Computed values

formula, space group, case, expt., functional, remark, result
CuBe18BSe20, No. 3, -, -, r²SCAN, -, "lattice contribution to the thermal conductivity at 300 K, maximized over direction (Boltzmann equation, r2SCAN functional) 33.39 W/m-K; increase in κ_L from natural abundance to isotopically pure at 300 K in r2SCAN 25.3 %"
chalcopyrite CuGaS2, -, -, -, r²SCAN, -, "lattice contribution to the thermal conductivity at 300 K, maximized over direction (Boltzmann equation, r2SCAN functional) 12.04 W/m-K; increase in κ_L from natural abundance to isotopically pure at 300 K in r2SCAN 0.6 %"
MgNiO2, No. 166, temperature: 300, -, r²SCAN, without scattering by spins, "lattice contribution to the thermal conductivity at 300 K, maximized over direction (Boltzmann equation, r2SCAN functional) 24.97 W/m-K; r2SCAN-BTE orientationally averaged lattice thermal conductivity at 300 K in the isotopically pure limit 25.02 W/m-K; κ_ph,a (300 K, r2SCAN BTE) 24.97 W/m-K; lattice contribution to the thermal conductivity along b at 300 K (Boltzmann transport, r2SCAN meta-GGA) 24.97 W/m-K; κ_L,c(300 K) from DFT (r2SCAN) + phonon BTE 20.79 W/m-K"
Y5Mg4In17Sn4N30, No. 143, "temperature: 300, grain: 50", -, r²SCAN, -, "lattice contribution to the thermal conductivity at 300 K, maximized over direction (Boltzmann equation, r2SCAN functional) 16.21 W/m-K; r2SCAN-BTE orientationally averaged lattice thermal conductivity at 300 K in the isotopically pure limit 14.74 W/m-K; proportion of heat-carrying phonon scattering due to four-phonon interactions in an r2SCAN BTE calculation at 300 K 4.0 %; phonon mean free path at which the normalized cumulative κ_L reaches 0.5 (BTE with r2SCAN, T = 300 K) 129.9 nm; κ_ph,a (300 K, r2SCAN BTE) 16.21 W/m-K; lattice contribution to the thermal conductivity along b at 300 K (Boltzmann transport, r2SCAN meta-GGA) 16.21 W/m-K"
AgZn2AlTe4, No. 121, -, -, r2SCAN+rVV10, -, "lattice contribution to the thermal conductivity at 300 K, maximized over direction (Boltzmann equation, r2SCAN functional) 4.67 W/m-K"
ZrCuSiAs-type LaZnAsO, P4/nmm, temperature: 300, -, r²SCAN, -, "lattice contribution to the thermal conductivity at 300 K, maximized over direction (Boltzmann equation, r2SCAN functional) 7.39 W/m-K; r2SCAN-BTE orientationally averaged lattice thermal conductivity at 300 K in the isotopically pure limit 5.99 W/m-K; proportion of heat-carrying phonon scattering due to four-phonon interactions in an r2SCAN BTE calculation at 300 K 6.7 %; phonon mean free path at which the normalized cumulative κ_L reaches 0.5 (BTE with r2SCAN, T = 300 K) 20.2 nm; κ_ph,a (300 K, r2SCAN BTE) 7.39 W/m-K; lattice contribution to the thermal conductivity along b at 300 K (Boltzmann transport, r2SCAN meta-GGA) 7.39 W/m-K"
Bi3InTa4O16, P1, -, -, r²SCAN, -, "lattice contribution to the thermal conductivity at 300 K, maximized over direction (Boltzmann equation, r2SCAN functional) 1.87 W/m-K"
BiScO4, Cmmm, temperature: 300, -, r²SCAN, -, "lattice contribution to the thermal conductivity at 300 K, maximized over direction (Boltzmann equation, r2SCAN functional) 33.38 W/m-K; r2SCAN-BTE orientationally averaged lattice thermal conductivity at 300 K in the isotopically pure limit 22.91 W/m-K; proportion of heat-carrying phonon scattering due to four-phonon interactions in an r2SCAN BTE calculation at 300 K 4.0 %; phonon mean free path at which the normalized cumulative κ_L reaches 0.5 (BTE with r2SCAN, T = 300 K) 55.4 nm; κ_ph,a (300 K, r2SCAN BTE) 15.41 W/m-K; lattice contribution to the thermal conductivity along b at 300 K (Boltzmann transport, r2SCAN meta-GGA) 19.90 W/m-K"
K2NiF6, No. 164, temperature: 300, -, r²SCAN, -, "lattice contribution to the thermal conductivity at 300 K, maximized over direction (Boltzmann equation, r2SCAN functional) 1.01 W/m-K; r2SCAN-BTE orientationally averaged lattice thermal conductivity at 300 K in the isotopically pure limit 0.93 W/m-K; proportion of heat-carrying phonon scattering due to four-phonon interactions in an r2SCAN BTE calculation at 300 K 21.0 %; phonon mean free path at which the normalized cumulative κ_L reaches 0.5 (BTE with r2SCAN, T = 300 K) 6.8 nm; κ_ph,a (300 K, r2SCAN BTE) 1.01 W/m-K; lattice contribution to the thermal conductivity along b at 300 K (Boltzmann transport, r2SCAN meta-GGA) 1.01 W/m-K"
Rb2Mn3S4, No. 72, temperature: 300, -, r2SCAN+rVV10, without scattering by spins, "lattice contribution to the thermal conductivity at 300 K, maximized over direction (Boltzmann equation, r2SCAN functional) 2.21 W/m-K; r2SCAN-BTE orientationally averaged lattice thermal conductivity at 300 K in the isotopically pure limit 1.88 W/m-K; κ_ph,a (300 K, r2SCAN BTE) 2.21 W/m-K; lattice contribution to the thermal conductivity along b at 300 K (Boltzmann transport, r2SCAN meta-GGA) 1.94 W/m-K; κ_L,c(300 K) from DFT (r2SCAN) + phonon BTE 1.47 W/m-K"
Ba3CeSe7, No. 44, -, -, r2SCAN+rVV10, -, "lattice contribution to the thermal conductivity at 300 K, maximized over direction (Boltzmann equation, r2SCAN functional) 1.65 W/m-K"
HgCdIn4Se8, F-43m, temperature: 300, -, r²SCAN, -, "lattice contribution to the thermal conductivity at 300 K, maximized over direction (Boltzmann equation, r2SCAN functional) 1.37 W/m-K; r2SCAN-BTE orientationally averaged lattice thermal conductivity at 300 K in the isotopically pure limit 1.38 W/m-K; proportion of heat-carrying phonon scattering due to four-phonon interactions in an r2SCAN BTE calculation at 300 K 14.0 %; phonon mean free path at which the normalized cumulative κ_L reaches 0.5 (BTE with r2SCAN, T = 300 K) 29.6 nm; κ_ph,a (300 K, r2SCAN BTE) 1.37 W/m-K; lattice contribution to the thermal conductivity along b at 300 K (Boltzmann transport, r2SCAN meta-GGA) 1.37 W/m-K"
PaCoGe, Pnma, -, -, r²SCAN, -, "lattice contribution to the thermal conductivity at 300 K, maximized over direction (Boltzmann equation, r2SCAN functional) 4.62 W/m-K"
LuGaO3, No. 148, -, -, r²SCAN, -, "lattice contribution to the thermal conductivity at 300 K, maximized over direction (Boltzmann equation, r2SCAN functional) 7.31 W/m-K"
BaGeSi, Pmn21, temperature: 300, -, r²SCAN, -, "lattice contribution to the thermal conductivity at 300 K, maximized over direction (Boltzmann equation, r2SCAN functional) 1.21 W/m-K; r2SCAN-BTE orientationally averaged lattice thermal conductivity at 300 K in the isotopically pure limit 1.10 W/m-K; proportion of heat-carrying phonon scattering due to four-phonon interactions in an r2SCAN BTE calculation at 300 K 6.1 %; phonon mean free path at which the normalized cumulative κ_L reaches 0.5 (BTE with r2SCAN, T = 300 K) 29.0 nm; κ_ph,a (300 K, r2SCAN BTE) 1.21 W/m-K; lattice contribution to the thermal conductivity along b at 300 K (Boltzmann transport, r2SCAN meta-GGA) 0.94 W/m-K"
SiTe2, P21/c, temperature: 300, -, r²SCAN, -, "lattice contribution to the thermal conductivity at 300 K, maximized over direction (Boltzmann equation, r2SCAN functional) 0.94 W/m-K; r2SCAN-BTE orientationally averaged lattice thermal conductivity at 300 K in the isotopically pure limit 0.82 W/m-K; proportion of heat-carrying phonon scattering due to four-phonon interactions in an r2SCAN BTE calculation at 300 K 10.9 %; phonon mean free path at which the normalized cumulative κ_L reaches 0.5 (BTE with r2SCAN, T = 300 K) 26.0 nm; κ_ph,a (300 K, r2SCAN BTE) 0.86 W/m-K; lattice contribution to the thermal conductivity along b at 300 K (Boltzmann transport, r2SCAN meta-GGA) 0.94 W/m-K"
double perovskite Sr2AlNbO6, -, "temperature: 300, grain: 20", -, r²SCAN, -, "lattice contribution to the thermal conductivity at 300 K, maximized over direction (Boltzmann equation, r2SCAN functional) 8.89 W/m-K; r2SCAN-BTE orientationally averaged lattice thermal conductivity at 300 K in the isotopically pure limit 8.91 W/m-K; proportion of heat-carrying phonon scattering due to four-phonon interactions in an r2SCAN BTE calculation at 300 K 17.6 %; phonon mean free path at which the normalized cumulative κ_L reaches 0.5 (BTE with r2SCAN, T = 300 K) 6.7 nm; κ_ph,a (300 K, r2SCAN BTE) 8.89 W/m-K; lattice contribution to the thermal conductivity along b at 300 K (Boltzmann transport, r2SCAN meta-GGA) 8.89 W/m-K"
K2CuVSe2S2, No. 15, temperature: 300, -, r²SCAN, -, "lattice contribution to the thermal conductivity at 300 K, maximized over direction (Boltzmann equation, r2SCAN functional) 0.94 W/m-K; r2SCAN-BTE orientationally averaged lattice thermal conductivity at 300 K in the isotopically pure limit 0.58 W/m-K; proportion of heat-carrying phonon scattering due to four-phonon interactions in an r2SCAN BTE calculation at 300 K 21.4 %; phonon mean free path at which the normalized cumulative κ_L reaches 0.5 (BTE with r2SCAN, T = 300 K) 6.8 nm; κ_ph,a (300 K, r2SCAN BTE) 0.94 W/m-K; lattice contribution to the thermal conductivity along b at 300 K (Boltzmann transport, r2SCAN meta-GGA) 0.34 W/m-K"
Mg3BiSb5, No. 24, -, -, r2SCAN+rVV10, -, "lattice contribution to the thermal conductivity at 300 K, maximized over direction (Boltzmann equation, r2SCAN functional) 2.34 W/m-K"
Ba3SiTe5, Pnma, temperature: 300, -, r2SCAN+rVV10, -, "lattice contribution to the thermal conductivity at 300 K, maximized over direction (Boltzmann equation, r2SCAN functional) 0.40 W/m-K; r2SCAN-BTE orientationally averaged lattice thermal conductivity at 300 K in the isotopically pure limit 0.39 W/m-K; proportion of heat-carrying phonon scattering due to four-phonon interactions in an r2SCAN BTE calculation at 300 K 14.6 %; phonon mean free path at which the normalized cumulative κ_L reaches 0.5 (BTE with r2SCAN, T = 300 K) 9.9 nm; κ_ph,a (300 K, r2SCAN BTE) 0.37 W/m-K; lattice contribution to the thermal conductivity along b at 300 K (Boltzmann transport, r2SCAN meta-GGA) 0.39 W/m-K"
CuBeGaSe3, Cm, -, -, r²SCAN, -, "lattice contribution to the thermal conductivity at 300 K, maximized over direction (Boltzmann equation, r2SCAN functional) 12.21 W/m-K"
MgZr(BO3)2, No. 148, temperature: 300, -, r²SCAN, -, "lattice contribution to the thermal conductivity at 300 K, maximized over direction (Boltzmann equation, r2SCAN functional) 9.94 W/m-K; r2SCAN-BTE orientationally averaged lattice thermal conductivity at 300 K in the isotopically pure limit 9.52 W/m-K; proportion of heat-carrying phonon scattering due to four-phonon interactions in an r2SCAN BTE calculation at 300 K 3.9 %; phonon mean free path at which the normalized cumulative κ_L reaches 0.5 (BTE with r2SCAN, T = 300 K) 31.2 nm; κ_ph,a (300 K, r2SCAN BTE) 9.94 W/m-K; lattice contribution to the thermal conductivity along b at 300 K (Boltzmann transport, r2SCAN meta-GGA) 9.94 W/m-K"
K2InAlSn4, No. 9, temperature: 300, -, r2SCAN+rVV10, -, "lattice contribution to the thermal conductivity at 300 K, maximized over direction (Boltzmann equation, r2SCAN functional) 1.23 W/m-K; r2SCAN-BTE orientationally averaged lattice thermal conductivity at 300 K in the isotopically pure limit 1.12 W/m-K; proportion of heat-carrying phonon scattering due to four-phonon interactions in an r2SCAN BTE calculation at 300 K 11.1 %; phonon mean free path at which the normalized cumulative κ_L reaches 0.5 (BTE with r2SCAN, T = 300 K) 56.7 nm; κ_ph,a (300 K, r2SCAN BTE) 1.22 W/m-K; lattice contribution to the thermal conductivity along b at 300 K (Boltzmann transport, r2SCAN meta-GGA) 1.08 W/m-K"
MgBe2Sc2Ti2O10, No. 14, temperature: 300, -, r²SCAN, -, "lattice contribution to the thermal conductivity at 300 K, maximized over direction (Boltzmann equation, r2SCAN functional) 9.44 W/m-K; r2SCAN-BTE orientationally averaged lattice thermal conductivity at 300 K in the isotopically pure limit 8.57 W/m-K; proportion of heat-carrying phonon scattering due to four-phonon interactions in an r2SCAN BTE calculation at 300 K 3.6 %; phonon mean free path at which the normalized cumulative κ_L reaches 0.5 (BTE with r2SCAN, T = 300 K) 53.7 nm; κ_ph,a (300 K, r2SCAN BTE) 8.53 W/m-K; lattice contribution to the thermal conductivity along b at 300 K (Boltzmann transport, r2SCAN meta-GGA) 9.44 W/m-K"
LiAlSe2, P-4m2, temperature: 300, -, r2SCAN+rVV10, -, "lattice contribution to the thermal conductivity at 300 K, maximized over direction (Boltzmann equation, r2SCAN functional) 28.01 W/m-K; r2SCAN-BTE orientationally averaged lattice thermal conductivity at 300 K in the isotopically pure limit 24.64 W/m-K; proportion of heat-carrying phonon scattering due to four-phonon interactions in an r2SCAN BTE calculation at 300 K 16.0 %; phonon mean free path at which the normalized cumulative κ_L reaches 0.5 (BTE with r2SCAN, T = 300 K) 68.5 nm; κ_ph,a (300 K, r2SCAN BTE) 28.01 W/m-K; lattice contribution to the thermal conductivity along b at 300 K (Boltzmann transport, r2SCAN meta-GGA) 28.01 W/m-K"
PdAl2Te4, No. 87, temperature: 300, -, r2SCAN+rVV10, -, "lattice contribution to the thermal conductivity at 300 K, maximized over direction (Boltzmann equation, r2SCAN functional) 6.57 W/m-K; r2SCAN-BTE orientationally averaged lattice thermal conductivity at 300 K in the isotopically pure limit 6.26 W/m-K; proportion of heat-carrying phonon scattering due to four-phonon interactions in an r2SCAN BTE calculation at 300 K 6.0 %; phonon mean free path at which the normalized cumulative κ_L reaches 0.5 (BTE with r2SCAN, T = 300 K) 70.5 nm; κ_ph,a (300 K, r2SCAN BTE) 5.85 W/m-K; lattice contribution to the thermal conductivity along b at 300 K (Boltzmann transport, r2SCAN meta-GGA) 5.85 W/m-K"
rhombohedral Sb2Te3, R-3m, -, -, r2SCAN+rVV10, -, "lattice contribution to the thermal conductivity at 300 K, maximized over direction (Boltzmann equation, r2SCAN functional) 2.05 W/m-K"
La3Au3BiSb3, No. 161, temperature: 300, -, r²SCAN, -, "lattice contribution to the thermal conductivity at 300 K, maximized over direction (Boltzmann equation, r2SCAN functional) 1.53 W/m-K; r2SCAN-BTE orientationally averaged lattice thermal conductivity at 300 K in the isotopically pure limit 1.45 W/m-K; proportion of heat-carrying phonon scattering due to four-phonon interactions in an r2SCAN BTE calculation at 300 K 5.2 %; phonon mean free path at which the normalized cumulative κ_L reaches 0.5 (BTE with r2SCAN, T = 300 K) 60.1 nm; κ_ph,a (300 K, r2SCAN BTE) 1.40 W/m-K; lattice contribution to the thermal conductivity along b at 300 K (Boltzmann transport, r2SCAN meta-GGA) 1.40 W/m-K"
LT-LiCoO2, -, temperature: 300, "LiCoO2 (R-3m): thermal conductivity 4 W/(m K) (polycrystal, 280 K, steady-state)", r²SCAN, -, "lattice contribution to the thermal conductivity at 300 K, maximized over direction (Boltzmann equation, r2SCAN functional) 17.36 W/m-K; r2SCAN-BTE orientationally averaged lattice thermal conductivity at 300 K in the isotopically pure limit 17.49 W/m-K; proportion of heat-carrying phonon scattering due to four-phonon interactions in an r2SCAN BTE calculation at 300 K 8.0 %; phonon mean free path at which the normalized cumulative κ_L reaches 0.5 (BTE with r2SCAN, T = 300 K) 52.5 nm; κ_ph,a (300 K, r2SCAN BTE) 17.36 W/m-K; lattice contribution to the thermal conductivity along b at 300 K (Boltzmann transport, r2SCAN meta-GGA) 17.36 W/m-K"
PdSe2, No. 15, -, -, r²SCAN, -, "lattice contribution to the thermal conductivity at 300 K, maximized over direction (Boltzmann equation, r2SCAN functional) 11.46 W/m-K"
ZnGaGeN3, No. 4, temperature: 300, -, r²SCAN, -, "lattice contribution to the thermal conductivity at 300 K, maximized over direction (Boltzmann equation, r2SCAN functional) 85.45 W/m-K; r2SCAN-BTE orientationally averaged lattice thermal conductivity at 300 K in the isotopically pure limit 86.35 W/m-K; proportion of heat-carrying phonon scattering due to four-phonon interactions in an r2SCAN BTE calculation at 300 K 3.4 %; phonon mean free path at which the normalized cumulative κ_L reaches 0.5 (BTE with r2SCAN, T = 300 K) 550.0 nm; κ_ph,a (300 K, r2SCAN BTE) 75.63 W/m-K; lattice contribution to the thermal conductivity along b at 300 K (Boltzmann transport, r2SCAN meta-GGA) 85.45 W/m-K"
Lu3YO6, No. 206, temperature: 300, -, r²SCAN, -, "lattice contribution to the thermal conductivity at 300 K, maximized over direction (Boltzmann equation, r2SCAN functional) 12.72 W/m-K; r2SCAN-BTE orientationally averaged lattice thermal conductivity at 300 K in the isotopically pure limit 12.76 W/m-K; proportion of heat-carrying phonon scattering due to four-phonon interactions in an r2SCAN BTE calculation at 300 K 2.0 %; phonon mean free path at which the normalized cumulative κ_L reaches 0.5 (BTE with r2SCAN, T = 300 K) 135.3 nm; κ_ph,a (300 K, r2SCAN BTE) 12.72 W/m-K; lattice contribution to the thermal conductivity along b at 300 K (Boltzmann transport, r2SCAN meta-GGA) 12.72 W/m-K"